When Ge2O3H2 (R-3) is calculated with HSE06+D3 (remark: doubtful: two programs disagree under rev-vdW-DF2), the lattice constant a is 9.180 Å.

When ordered Ga0.8Al0.2As (I-4) (+0.5% (001) biaxial strain) is calculated with r2SCAN meta-GGA, the lattice constant a is 9.009 Å, the lattice constant c is 5.644 Å, the density is 4.933 g/cm³, the mean distance to the nearest neighbour is 2.458 Å, the shortest distance from Al to its first shell of neighbours is 2.458 Å and the longest distance from Al to its first shell of neighbours is 2.458 Å.

We ran r2SCAN meta-GGA on the barium vanadium oxide BaV3O8 (C2/m) (+2% (001) biaxial strain) and found that its lattice constant a is 8.913 Å, its lattice constant b is 5.632 Å, its lattice constant c is 7.409 Å, its density is 3.737 g/cm³, its mean distance to the nearest neighbour is 1.810 Å and its shortest distance from V to its first shell of neighbours is 1.660 Å.

When Co7Ni2Cu intermetallic (P3m1) is calculated with r2SCAN meta-GGA, the lattice constant a is 2.473 Å, the lattice constant c is 20.29 Å, the density is 9.174 g/cm³, the mean distance to the nearest neighbour is 2.446 Å, the shortest distance from Ni to its first shell of neighbours is 2.469 Å and the longest distance from Ni to its first shell of neighbours is 2.488 Å.

We ran HSE06 hybrid DFT on InAlAs2 (P3m1) (-3% biaxial strain in the (11-20) plane) and found that its lattice constant a is 4.084 Å, its lattice constant c is 6.633 Å, its density is 4.927 g/cm³, its mean distance to the nearest neighbour is 2.463 Å, its shortest distance from As to its first shell of neighbours is 2.415 Å and its longest distance from As to its first shell of neighbours is 2.595 Å.

We ran r2SCAN meta-GGA on the tantalum vanadium carbide TaV2C2 (R-3m) and found that its lattice constant a is 3.023 Å, its lattice constant c is 21.04 Å, its density is 9.180 g/cm³, its mean distance to the nearest neighbour is 2.065 Å, its shortest distance from V to its first shell of neighbours is 2.026 Å and its longest distance from V to its first shell of neighbours is 2.026 Å.

When Ga2Te3 (digallium tritelluride) (Imm2) is calculated with DFT (PBEsol), the lattice constant a is 4.142 Å, the lattice constant b is 12.43 Å, the lattice constant c is 5.943 Å, the density is 5.666 g/cm³ and the mean distance to the nearest neighbour is 2.599 Å. Experimentally, Ga2Te3 (cubic, F-43m) has a density of 5.57 g/cm³ (298 K).

When the hafnium niobium boride Hf2Nb2B3 (C2/m) (+1% (001) biaxial strain) is calculated with r2SCAN meta-GGA, the lattice constant a is 11.03 Å, the lattice constant b is 3.432 Å, the lattice constant c is 5.629 Å, the density is 9.162 g/cm³, the mean distance to the nearest neighbour is 2.291 Å and the shortest distance from B to its first shell of neighbours is 2.250 Å.

We ran r2SCAN meta-GGA on BaNb2O6 (barium metaniobate) (Pmma) (-1.6% (010) biaxial strain) and found that its lattice constant a is 10.34 Å, its lattice constant b is 3.939 Å, its lattice constant c is 6.061 Å, its density is 5.640 g/cm³, its mean distance to the nearest neighbour is 2.038 Å and its shortest distance from Ba to its first shell of neighbours is 2.762 Å. Measurements on unstrained BaNb2O6 (orthorhombic) find a density of 5.44 g/cm³ (298 K).

We ran DFT (PBEsol) on AlBN2 (P-4m2) (+1.5% biaxial strain in the (110) plane) and found that its lattice constant a is 2.796 Å, its lattice constant c is 8.346 Å, its density is 3.352 g/cm³, its mean distance to the nearest neighbour is 1.721 Å, its shortest distance from N to its first shell of neighbours is 1.645 Å and its longest distance from N to its first shell of neighbours is 1.855 Å.

We ran HSE06 hybrid DFT on thortveitite-type scandium disilicate (P = 7.5 GPa) and found that its lattice constant a is 6.434 Å, its lattice constant b is 8.366 Å, its lattice constant c is 4.631 Å, its density is 3.519 g/cm³, its mean distance to the nearest neighbour is 1.693 Å and its shortest distance from Si to its first shell of neighbours is 1.600 Å. When Sc2Si2O7 (C2/m) is measured, a = 6.505, b = 8.501, c = 4.68 Å (295 K, powder X-ray diffraction, on the paper's own axes). When Sc2Si2O7 (thortveitite, C2/m) at ambient pressure is measured, the density is 3.3 g/cm³.

When Mn3Co2PtNi2 (Fmm2) (-1.2% biaxial strain in the (001) plane) is calculated with DFT (PBEsol) (remark: doubtful), the lattice constant a is 6.965 Å, the lattice constant b is 7.037 Å, the lattice constant c is 7.382 Å, the density is 10.93 g/cm³, the mean distance to the nearest neighbour is 2.454 Å and the shortest distance from Pt to its first shell of neighbours is 2.476 Å.